Calculated properties

Q: What does PBEsol give for D022 vanadium trialuminide (uniaxial [110] strain of -2.4%, laterally clamped) (remark: without LO-TO splitting)?
A: The top zone-centre optical mode is 435 cm⁻¹.

Task: estimate the PBEsol result for cesium auride [#221] (-1% biaxial strain parallel to (001)).
Answer: bulk modulus B 16 GPa

Task: estimate the PBEsol result for B2NP [#122].
Answer: hole effective mass (harmonic mean over directions) 0.823 mₑ, G_VRH 224.9 GPa, VRH-averaged elastic modulus E 515.4 GPa, elastic tensor component C11 494.0 GPa and elastic tensor component C12 116.5 GPa

Q: What does r²SCAN give for NaN3 [R-3m]?
A: The electron effective mass is 1.49 mₑ.

Task: estimate the PBEsol result for fluorite-type AuGa2 (-2.4% [001] uniaxial strain).
Answer: mass density 9.946 g/cm3, mean nearest-neighbour distance 2.633 Å, shortest Ga–X distance (X in the first shell) 2.633 Å, longest Ga bond length in the first coordination shell 2.633 Å and average strain perpendicular to the loading direction 1.060 %

Q: What does PET-OMat-S (machine-learned potential) give for cubic barium fluoride?
A: The average volume per atom is 20.7 Å³/atom.
Experiment gives it a volume of 19.86 Å³/atom (diffraction).

Task: estimate the AM05 result for ScCd [#221] (constrained to the AgCd lattice).
Answer: electronic density of states near the Fermi level (within about 0.2 eV) 1.100 states/eV per atom and average electron speed at the Fermi level 3.122 10⁵ m/s

Task: estimate the PBE+D3(BJ) result for hcp Ag [P63/mmc] (started as hcp).
Answer: average volume per atom 16.9 Å³/atom
In experiments on it, the volume is 17.81 Å³/atom (diffraction).

Task: estimate the PBEsol result for GaF3 [R-3c].
Answer: c-axis length 13.15 Å, mass density 4.492 g/cm3 and mean nearest-neighbour distance 1.901 Å
In experiments on it, a = 5.012, c = 12.99 Å (293 K, diffraction) and the density is 4.47 g/cm³ (trigonal, heated in F2 at 630 C).

Q: What does PBEsol give for calcium carbide-I (at 15 gigapascals)?
A: The average volume per atom is 12.9 Å³/atom.
In experiments on CaC2 (P-1) at ambient pressure, the volume is 16.32 Å³/atom (diffraction).

Q: What does HSE06@PBE give for B3 zinc oxide (+0.75% biaxial strain parallel to (001))?
A: The theoretical minimum vertical band gap is 2.409 eV.
In the lab, unstrained ZnO (zinc blende, F-43m) shows a band gap of 3.27 eV.

Q: What does r²SCAN give for NbRuRhAl [#99]?
A: The resistivity–mean free path product in the basal plane is 10.34 10⁻¹⁶ Ω m² and the c-axis resistivity–mean free path product is 12.23 10⁻¹⁶ Ω m².

Task: estimate the PBEsol result for Au2Bi [#227] (at 4 gigapascals).
Answer: theoretical bandgap energy 0.00 eV
Measurements on Au2Bi (Fd-3m) at ambient pressure find a band gap of 0 eV (a metal, no gap).

Task: estimate the PET-OMAD-S (machine-learned potential) result for pyrite FeS2 [Pa-3].
Answer: average volume per atom 12.6 Å³/atom
In the lab, FeS2 (Pa-3) shows a volume of 13.24 Å³/atom (diffraction).

Task: estimate the PBEsol result for Ca2PI [#166] (-2.4% biaxial strain parallel to (11-20)).
Answer: theoretical minimum vertical band gap 1.595 eV

Q: What does PBEsol give for B2 MgLa [Pm-3m]?
A: The electronic density of states near the Fermi level (within about 0.2 eV) is 1.014 states/eV per atom, the average electron speed at the Fermi level is 3.729 10⁵ m/s, the Drude plasma energy ħω_p averaged over directions is 3.823 eV and the direction-averaged ρλ is 14.41 10⁻¹⁶ Ω m².

Q: What does PBEsol give for osmium dioxide [#136] (+1% biaxial strain parallel to (001)) (remark: without LO-TO splitting)?
A: The top zone-centre optical mode is 704 cm⁻¹.
Experimentally, unstrained OsO2 (P42/mnm) has a highest zone-centre phonon of 725 cm⁻¹ (single crystal, 295 K, Raman).

Q: What does WC give for TiTaCu2 [#123] (constrained to the TiTaRu2 lattice)?
A: The net spin moment is 0.10 Bohr magnetons per atom.

Q: What does HSE06+D3(BJ) give for rutile tin dioxide [#136] (-3% biaxial strain parallel to (001))?
A: The theoretical minimum vertical band gap is 3.075 eV.
When SnO2 (P42/mnm) is measured, the band gap is 3.5 eV (n-type electrode).

Q: What does r²SCAN give for AlPt [#221] (constrained to the ScPt lattice) (remark: doubtful)?
A: The average electron speed at the Fermi level is 10.46 10⁵ m/s.

Task: estimate the PBEsol result for LiBGeO4 [#82].
Answer: lowest zone-centre optic mode frequency (negative when imaginary) 230.9 cm⁻¹, lattice thermal conductivity (κ_xx + κ_yy + κ_zz)/3 at 300 K 19.42 W/(m·K), κ_ph(300 K) perpendicular to the c axis 19.66 W/(m·K), c-axis lattice thermal conductivity at 300 K 18.95 W/(m·K) and average κ_L at 300 K (isotopically pure) 20.18 W/(m·K)

Q: What does PBEsol give for WRu2Ag [#225]?
A: The lowest zone-centre optic mode frequency (negative when imaginary) is 118.0 cm⁻¹.

Task: estimate the PBEsol on HSE06 bands+SOC result for B1 barium selenide (-1.5% biaxial strain parallel to (001)).
Answer: spherically averaged electron mobility μ_n (300 K) 44.25 cm²/(V s), mean μ_e in the strained plane at 300 K 44.52 cm²/(V s) and μ_e at 300 K (⊥ strained plane) 43.70 cm²/(V s)

Task: estimate the PBEsol result for NbCo2Al [P4/mmm] (remark: without LO-TO splitting).
Answer: top zone-centre optical mode 350 cm⁻¹